Calculated properties

Q: What does HSE06+D3(BJ) give for HfMoS3Te in P3m1 (at 0.5 GPa)?
A: The volume is 19 Å³ per atom.

Q: What does r2SCAN give for niobium trialuminide in P4/mmm, tetragonal?
A: The volume is 16 Å³ per atom.

Q: What does Stillinger-Weber (force field) give for Cd3ZnS4 in Amm2?
A: The volume is 24 Å³ per atom.

Task: estimate the PBEsol result for ZnPdAs in F-43m, cubic.
Answer: volume 17 Å³ per atom

Q: What does LDA give for AlS in Fmm2?
A: The volume is 21 Å³ per atom.

Q: What does LDA give for LaKSeTe in R3m, rhombohedral?
A: The volume is 33 Å³ per atom.

Task: estimate the PBE0 result for Al<sub>2</sub>NP in R3m, rhombohedral.
Answer: volume 15 Å³ per atom

Task: estimate the optB86b-vdW result for Al<sub>2</sub>In<sub>3</sub>P<sub>3</sub>As<sub>2</sub> in Imm2, orthorhombic ((001) plane strained biaxially by +2%).
Answer: volume 25 Å³ per atom

Q: What does N12 give for Al<sub>3</sub>CoY<sub>2</sub> in Cm, monoclinic?
A: The volume is 19 Å³ per atom.

Q: What does PET-OMat-S (machine-learned potential) give for Ru<sub>2</sub>BaGeAs in I4mm, tetragonal?
A: The volume is 22 Å³ per atom.

Task: estimate the PBEsol result for HgCdZn<sub>2</sub>S<sub>4</sub> in P-42m, tetragonal.
Answer: volume 22 Å³ per atom

Task: estimate the MACE-MPA-0 (machine-learned potential) result for Lu<sub>2</sub>Cu<sub>2</sub>STe<sub>3</sub> in C2, monoclinic.
Answer: volume 25 Å³ per atom

Task: estimate the vdW-DF2 result for Co4Ni4As3P in I4mm.
Answer: volume 13 Å³ per atom

Q: What does r2SCAN give for aluminum phosphate in I-4, tetragonal?
A: The volume is 15 Å³ per atom.
In experiments on AlPO4 (I-4), the volume is 12.94 Å³/atom (diffraction).

Task: estimate the r²SCAN+SOC result for MgY2Ag in P4/mmm.
Answer: volume 26 Å³ per atom

Q: What does LDA give for AlAgNi<sub>2</sub> in Fmmm, orthorhombic?
A: The volume is 12 Å³ per atom.